Simulation summary

HSE run on Sc₂S₃ (space group Pnma) finished: calculated electronic band gap = 1.14 eV; vs measured: Sc2S3 (Fddd): band gap = 2.8 eV
r²SCAN+rVV10 run on Bi₄IrI₂ (space group I4/m) finished: magnetization M = 0.00 μB per atom
r²SCAN run on NiBa₂F₆ (space group I4/mmm) finished: maximum local magnetic moment = 1.67 μB, saturation magnetisation μ_0M_s = 0.00 T, FM stabilisation energy against the most favourable competing order = -77 meV per magnetic atom; vs measured: ordered moment = 1.9 μB (tetragonal, for Ni, 4.2 K)
GGA-PBE run on CsSbF₆ (space group Fm-3m) finished: magnetization M = 0.00 μB per atom
HSEsol run on ZnIBr (space group Pna2₁) finished: calculated smallest direct band-gap energy Eg,dir = 4.12 eV, ρ_calc = 4.40 g/cm^3, E_hull (compound itself excluded from the hull) = 11 meV atom⁻¹
r²SCAN+U run on MnBaSi₂O₆ (space group P2₁) finished: ρ_calc = 3.63 g/cm^3
r²SCAN+U run on Bi4CuCoO8 (space group P4/n) finished: heat of formation = -1.28 eV atom⁻¹
r²SCAN+rVV10 run on K₅As₂O₄N₉ (space group P1) finished: ρ_calc = 2.57 g/cm^3, E_hull (compound itself excluded from the hull) = 139 meV atom⁻¹, cohesive energy per atom = 4.02 eV atom⁻¹
r²SCAN run on Bi₂Ra₃O₇ (space group I4/mmm) finished: ρ_calc = 9.08 g/cm^3, E_hull (compound itself excluded from the hull) = -1 meV atom⁻¹, cohesive energy per atom = 4.46 eV atom⁻¹, DOS at the Fermi level = 0.16 per eV per atom
r²SCAN+U run on RbMn2F6 (space group R-3m) finished: volume per atom = 16.2 Å3/atom
r²SCAN+rVV10 run on ScSr₂O₃F (space group P4/nmm) finished: heat of formation = -3.62 eV atom⁻¹
GGA-PBE run on NiAgF₃ (space group P6₃/mmc) finished: magnetization M = 0.00 μB per atom
r²SCAN run on Ba4Cu3TeO12 (space group R-3m) finished: magnetization M = 0.00 μB per atom
r²SCAN run on RhNiCo₆ (space group P-6m2) finished: volume per atom = 11.2 Å3/atom
r²SCAN run on InCa₂N (space group Cmcm) finished: magnetization M = 0.00 μB per atom
GW (G0W0@r²SCAN) run on Ba2InTaO6 (space group Fm-3m) finished: calculated electronic band gap = 6.35 eV
GGA-PBE run on CaCN2 (space group R-3m) finished: calculated electronic band gap = 3.59 eV
HSE run on BaSiH₂ (space group Pnma) finished: calculated electronic band gap = 0.47 eV
r²SCAN run on Ni₂Si (space group P-62m) finished: ρ_calc = 7.51 g/cm^3, E_hull (compound itself excluded from the hull) = -37 meV atom⁻¹, cohesive energy per atom = 5.18 eV atom⁻¹, DOS at the Fermi level = 0.30 per eV per atom; vs measured: Ni2Si (orthorhombic, Pnma): density = 7.4 g/cm³ (298 K)
r²SCAN run on TiK₂Br₆ (space group Fm-3m) finished: heat of formation = -1.67 eV atom⁻¹; vs measured: TiK2Br6 (phase not stated): formation enthalpy = -1493 kJ/mol
DD-r²SCANH with spin-orbit coupling run on Tc₃Li₅O₁₃ (space group P2₁) finished: calculated electronic band gap = 3.49 eV
r²SCAN run on TaLuO₄ (space group I4₁/amd) finished: ρ_calc = 8.26 g/cm^3, E_hull (compound itself excluded from the hull) = 156 meV atom⁻¹, cohesive energy per atom = 7.31 eV atom⁻¹; vs measured: TaLuO4 (phase not stated): density = 9.75 g/cm³
HSE run on zircon VScO₄ finished: calculated electronic band gap = 4.16 eV; vs measured: optical gap = 3.49 eV (77 K, lowest band of the luminescence excitation spectrum)
r²SCAN run on NiCo₄Y (space group P6/mmm) finished: maximum local magnetic moment = 1.86 μB, saturation magnetisation μ_0M_s = 0.97 T, abs(P(EF)) = 69 %, FM stabilisation energy against the most favourable competing order = 35 meV per magnetic atom